First-principles data

When FeMn2As2O9 [I4cm] is calculated with PBE+U, the cell volume per atom is 15.7 A^3/atom. We ran DFT-PBEsol on Au3CuSn4 [Pmma, no. 51] (+3% uniaxial strain along [001]) and found that its cell volume per atom is 21.6 A^3/atom. When ZrNbCN [P4mm] (+3% uniaxial strain along [001]) is calculated with DFT-PBE, the cell volume per atom is 12.0 A^3/atom. When CdLi2O4Si [C2/m, no. 12] is calculated with PET-OMAD-S (machine-learned potential), the cell volume per atom is 9.6 A^3/atom. As measured, CdLi2O4Si (Pnma) has a volume of 11.11 Å³/atom (diffraction).